Computed values

crystal; symmetry; theory; remark; result; measured
BaThO3; Imma, orthorhombic; r2SCAN; -; volume per atom 18.4 Å^3/atom; BaThO3 (Pm-3m): volume 17.98 Å³/atom (diffraction)
Sr2HoRuO6; P2_1/c, monoclinic; PBE; 4f levels left out; calculated smallest direct gap 0.59 eV; -
K2Sr(O2)2; I-42d; r2SCAN; -; ion-clamped dielectric constant (r²SCAN) 2.57; -
Heusler Rh2TiSn; -; r2SCAN; -; "maximum local moment m_max 0.35 μ_B; spontaneous magnetization 0.18 T; magnitude of the spin polarization at the Fermi level 2 %; lowest energy among non-FM spin configurations, referenced to FM 4 meV per magnetic atom"; -
Mo2IrB6; Cmcm, orthorhombic; PBE; -; "density 8.83 g/cm³; formation energy with respect to competing phases -14 meV per atom; cohesive energy E_c 6.74 eV per atom; total density of states (TDOS) at E_F 0.22 per eV per atom"; -
Nb2Os4Si3; Ima2; PBE; -; "density 12.99 g/cm³; formation energy with respect to competing phases 126 meV per atom; cohesive energy E_c 7.15 eV per atom; total density of states (TDOS) at E_F 0.50 per eV per atom"; -
Gd3SbO3; C2/m, monoclinic; PBE; -; magnetization M 0.00 μB per atom; -
Mg2Rh4H11; I4/mmm, tetragonal; r2SCAN; -; volume per atom 8.9 Å^3/atom; -
Mn2PN3; Cc, monoclinic; r²SCAN+rVV10; -; volume per atom 10.7 Å^3/atom; -
K2LiScF6; Fm-3m, cubic; PBE; -; magnetization M 0.00 μB per atom; -
Mn2VO6; P-1, triclinic; r²SCAN+U; -; "maximum local moment m_max 3.32 μ_B; spontaneous magnetization 0.00 T; lowest energy among non-FM spin configurations, referenced to FM -3 meV per magnetic atom"; -
PbO; Pmmn, orthorhombic; optB86b-vdW; -; volume per atom 20.3 Å^3/atom; PbO (P4/nmm): volume 19.83 Å³/atom (295 K, diffraction)